compound, symmetry, system, measured, theory, remark, result
ZrPd2Al, P63/mmc, -, -, HSE06, doubtful: it includes the strain energy of another functional's geometry, formation energy -0.99 eV/atom
Fe4Co4PtNi intermetallic, "Amm2, no. 38", under uniaxial strain of -4.5% in the [001] direction, -, PBEsol, -, "density of states within about 0.2 eV of the Fermi level 1.172 states/eV per atom; spin polarisation near the Fermi level -36.08 %; largest spin moment on one atom 2.587 μB; uniaxial stress, positive in tension -5.447 GPa"
LuGeTe4, "Cmc21, no. 36", under 1.5 GPa pressure, -, HSE06, -, calculated band gap 0.00 eV
GaAlB2As4, Imm2, -, -, PBEsol, -, energy relative to the Amm2 order 34.20 meV/atom
P, R-3m, -, "P (Cmce): volume 19.03 Å³/atom (293 K, diffraction)", r2SCAN+D3(BJ), -, volume 25.6 Å³/atom
wadsleyite (Mg2SiO4), "Imma, no. 74", "(001) biaxial strain, ε = +1.2%", -, PET-OMAD-S (machine-learned potential), -, "energy relative to the unstrained cell 2.892 meV/atom; mean in-plane stress, positive in tension 3.865 GPa"
GaHgSSe, "P63mc, no. 186", at the lattice parameters of InGaSSe, -, r2SCAN+D4, -, density of states within about 0.2 eV of the Fermi level 0.594 states/eV per atom
Sc2CI2, "P-3m1, no. 164", "(0001) biaxial strain, ε = -1.5%", -, rev-vdW-DF2, -, "energy relative to the unstrained cell 5.153 meV/atom; mean in-plane stress, positive in tension -2.471 GPa"
PX-phase TiPbO3, -, under 10 GPa pressure, -, r²SCAN, -, electron effective mass 1.05 m_e
Pt2PdSe6, P-31m, P-31m order with 67% unlike pairs, -, LDA, -, density of states within about 0.4 eV of the Fermi level 0.319 states/eV per atom
C20H8Br2Mn2O8S2, "P-1, no. 2", -, -, rVV10, -, formation energy -0.44 eV/atom
titanium vanadium tin sulfide (TiVSn2S8), "P-3m1, no. 164", "(0001)-plane biaxial strain: -3.6%, cell clamped out of plane", -, HSE06+D3(BJ), -, density of states within about 0.4 eV of the Fermi level 0.033 states/eV per atom; spin polarisation near the Fermi level 31.31 %; largest spin moment on one atom 1.178 μB